Calculated properties

DFT-r2SCAN gives a zinc-for-palladium substitution (4-fold site) in Al2 Pd3 Y1 (P6_3/mmc, #194) (sublattice concentration 1/24) a density of states within about 0.4 eV of the Fermi level of 0.403 states/eV per atom. BEEF-vdW gives a neutral palladium vacancy defect (site 4 of 7) in Bi1 Cu1 Pd14 (Amm2, #38) (32 atoms/cell) a density of states within about 0.4 eV of the Fermi level of 1.325 states/eV per atom. DFT-HSE06 predicts that an antimony-for-copper substitution (site 2 of 3) in Cu3 F8 Zn1 (Cm, #8) (sublattice concentration 1/9) has a density of states within about 0.4 eV of the Fermi level of 0.030 states/eV per atom, a spin polarisation near the Fermi level of -86.25 %, a net spin moment of the cell of 7 μB and a largest spin moment on one atom of 0.853 μB. TM gives a lutetium-for-tin substitution in L12 Pt3Sn (Pm-3m, #221) (sublattice concentration 1/8) a density of states within about 0.4 eV of the Fermi level of 0.381 states/eV per atom. Experiment gives Mo1 O5 V1 (P4/n) an ordered moment of 0.41 μB (for V, 2 K, neutron powder diffraction). WC gives Mo1 O5 V1 (P4/n, #85) (remark: doubtful) a density of states within about 0.4 eV of the Fermi level of 0.231 states/eV per atom, a spin polarisation near the Fermi level of 25.41 % and a largest spin moment on one atom of 0.393 μB. DFT-PBEsol predicts that a two-dimensional (2D) nanosheet of Hf2 S4 Se1 Te3 V2 has a density of states within about 0.4 eV of the Fermi level of 0.584 states/eV per atom, a spin polarisation near the Fermi level of 54.17 %, a largest spin moment on one atom of 1.117 μB and an energy of mixing from HfVS2Te2 and HfVS2Se2 as such sheets of -3.196 meV/atom. DFT-r2SCAN predicts that CaCu4In8 (C2/m) has a density of states within about 0.4 eV of the Fermi level of 0.312 states/eV per atom. rMS-RPBEl predicts that neutral silicon on the carbon site (site 2 of 7) in C7 Ge1 Si7 Sn1 (Cm, #8) (48 atoms/cell) has a density of states within about 0.4 eV of the Fermi level of 0.075 states/eV per atom. DFT-r2SCAN predicts that a nickel-for-rhodium substitution in Mn3 N1 Rh1 (P-4m2, #115) (sublattice concentration 1/8) has a density of states within about 0.4 eV of the Fermi level of 0.445 states/eV per atom, a net spin moment of the cell of 0.062 μB, a largest spin moment on one atom of 3.336 μB and a spin polarisation near the Fermi level of 0.33 %. HSE03+SOC predicts that delta-Pd2Al3 (P-3m1) has a density of states within about 0.4 eV of the Fermi level of 0.219 states/eV per atom. DFT-HSE06 gives Cu1 Ni3 Ru4 (P2/m, #10) a density of states within about 0.4 eV of the Fermi level of 0.822 states/eV per atom. HISS predicts that a phosphorus-for-carbon substitution (next to 3 Hf and 3 W) in C4 Hf2 Ti1 W1 (R3m, #160) (sublattice concentration 1/16) has a density of states within about 0.4 eV of the Fermi level of 0.130 states/eV per atom. DFT-PBEsol gives Ru2 Ta1 Ti1 (P4/mmm, #123) a density of states within about 0.4 eV of the Fermi level of 1.091 states/eV per atom and an energy of mixing from TiRu and TaRu in the Pm-3m structure of -20.74 meV/atom. DFT-HSE06 gives a neutral gallium vacancy defect in Al3 Ga2 Zn2 (P-1, #2) (28 atoms/cell) a density of states within about 0.4 eV of the Fermi level of 0.327 states/eV per atom. r²SCAN+D3(BJ) gives an antimony-for-zirconium substitution in 1T-ZrTe2 (P-3m1, #164) (sublattice concentration 1/9) a density of states within about 0.4 eV of the Fermi level of 0.261 states/eV per atom. BEEF-vdW predicts that RuZn4 (I4/m) has a density of states within about 0.4 eV of the Fermi level of 0.380 states/eV per atom. DFT-HSE06 predicts that a neutral silver vacancy defect in Ag1 Se3 Sn2 Te1 (R-3m, #166) (28 atoms/cell) has a density of states within about 0.4 eV of the Fermi level of 0.316 states/eV per atom. TASK predicts that Ir4 Mn1 (I4/m, #87) (remark: not the ground state) has a density of states within about 0.4 eV of the Fermi level of 0.732 states/eV per atom, a spin polarisation near the Fermi level of 23.68 % and a largest spin moment on one atom of 3.914 μB. optB88-vdW gives LaYSb (P4/nmm) a density of states within about 0.4 eV of the Fermi level of 1.062 states/eV per atom. rev-vdW-DF2 gives a neutral tellurium vacancy defect (site 3 of 5) in Pd3 Te10 Zr2 (P-1, #2) (30 atoms/cell) a density of states within about 0.4 eV of the Fermi level of 0.432 states/eV per atom. r²SCAN+D3(BJ) gives a neutral Au vacancy in AuCu4Sn (F-43m) (24-atom cell) a density of states within about 0.4 eV of the Fermi level of 0.364 states/eV per atom. DFT-PBEsol predicts that a lead-for-magnesium substitution in Mg1 Ni1 Sc2 (P4/mmm, #123) (sublattice concentration 1/8) has a density of states within about 0.4 eV of the Fermi level of 0.786 states/eV per atom. SG4 predicts that a neutral niobium vacancy defect in Mo2 Nb1 Ti1 (Fm-3m, #225) (32 atoms/cell) has a density of states within about 0.4 eV of the Fermi level of 1.062 states/eV per atom. HSE12s gives As substituting for Bi (9-fold site) in Ca5Bi3O (Fmmm) (1 in 12) a density of states within about 0.4 eV of the Fermi level of 0.196 states/eV per atom.